Calculated properties

## HgZnS2 (space group P3m1), uniaxially strained by -1.5% along [11-20]
SevenNet-l3i5 (machine-learned potential) results
volume per atom: 23.4 A^3/atom

## Ge3N4 (space group Fd-3m), on the lattice of Si3N4
PBE results
low-frequency dielectric constant: 12.1
observed: Ge3N4 (phase not stated): static permittivity = 6.5 (film)

## SnGe (space group F-43m)
LAK results
remark: doubtful
D(E) averaged from about 0.2 eV below to about 0.2 eV above E_F: 0.011 states/eV per atom
E − E(I-4m2): -400.0 meV per atom

## LiNbO2 (space group P63/mmc)
LDA results
volume per atom: 9.2 A^3/atom
observed: volume = 9.66 Å³/atom (diffraction)